Computed values

1. Sn2GeSe6 [C2/m], sheet, 1 layer: DFT (r2SCAN) (remark: doubtful: it includes the strain energy of another functional's geometry) ΔH_f -0.31 eV atom⁻¹
2. Mg2ZnO3 [C2/m]: MACE-MPA-0 (machine-learned potential) ΔH_f -2.37 eV atom⁻¹
3. HgZnNa2H6 [No. 225]: DFT (PBE) ΔH_f 0.10 eV atom⁻¹
4. SnZn2GeO6 [No. 146]: DFT (PBE) ΔH_f -1.52 eV atom⁻¹
5. Al3Ga3As5P [No. 8]: DFT (PBEsol) ΔH_f -0.38 eV atom⁻¹
6. alpha-HGaO2 [No. 62]: DFT (PBEsol) ΔH_f -1.67 eV atom⁻¹; vs observed: formation enthalpy -705.1 kJ/mol (powder, from solubility measurements and heat-capacity entropy)
7. GaIn5Te6, two-dimensional crystal: LAK (remark: doubtful: it includes the strain energy of another functional's geometry) ΔH_f -0.45 eV atom⁻¹
8. Hf3S5Se [No. 8], two-dimensional crystal, 1 monolayer: PBE+D3(BJ) ΔH_f -1.54 eV atom⁻¹
9. Mg3CaCl8 [No. 12]: PBE+D3 (remark: doubtful: it includes the strain energy of another functional's geometry) ΔH_f -2.08 eV atom⁻¹
10. Cu8Cd3Mg [No. 115]: DFT (r2SCAN) ΔH_f -0.04 eV atom⁻¹
11. Ni2PdPtSi3Ge [No. 6]: DFT (PBE) (remark: doubtful: it includes the strain energy of another functional's geometry) ΔH_f -0.49 eV atom⁻¹
12. CdZnLi2P2 [No. 115]: rSCAN ΔH_f -0.60 eV atom⁻¹
13. ZrTi3O8 [C2/m]: optB88-vdW ΔH_f -3.50 eV atom⁻¹
14. Ag2TaNbO6 [R3]: SevenNet-l3i5 (machine-learned potential) ΔH_f -1.87 eV atom⁻¹
15. In4PSbAs2 [No. 25]: DFT (PBEsol) ΔH_f -0.15 eV atom⁻¹
16. NbYO4 [No. 13]: DFT (PBEsol) ΔH_f -3.25 eV atom⁻¹
17. VAlZr6Hf4N12 [No. 5]: AM05 (remark: doubtful: it includes the strain energy of another functional's geometry) ΔH_f -1.90 eV atom⁻¹
18. Mg3Si2GeN6 [P31m]: DFT (PBE) ΔH_f -0.80 eV atom⁻¹
19. CoFe2Mn2 [No. 12]: DFT (PBEsol) ΔH_f 0.09 eV atom⁻¹
20. ZnCd3Se2S2 [No. 25]: PET-OMat-S+D3(BJ) (machine-learned potential) ΔH_f -0.64 eV atom⁻¹
21. WAsBr [No. 186]: r2SCAN+rVV10 (remark: doubtful: it includes the strain energy of another functional's geometry) ΔH_f -0.11 eV atom⁻¹
22. TiZrHf2Mg2O10 [No. 8]: MACE-MPA-0 (machine-learned potential) ΔH_f -3.35 eV atom⁻¹
23. In2TeS, two-dimensional crystal: DFT (PBE) (remark: doubtful: it includes the strain energy of another functional's geometry) ΔH_f -0.41 eV atom⁻¹
24. In3Sc4N7 [No. 166]: DFT (PBE) ΔH_f -0.95 eV atom⁻¹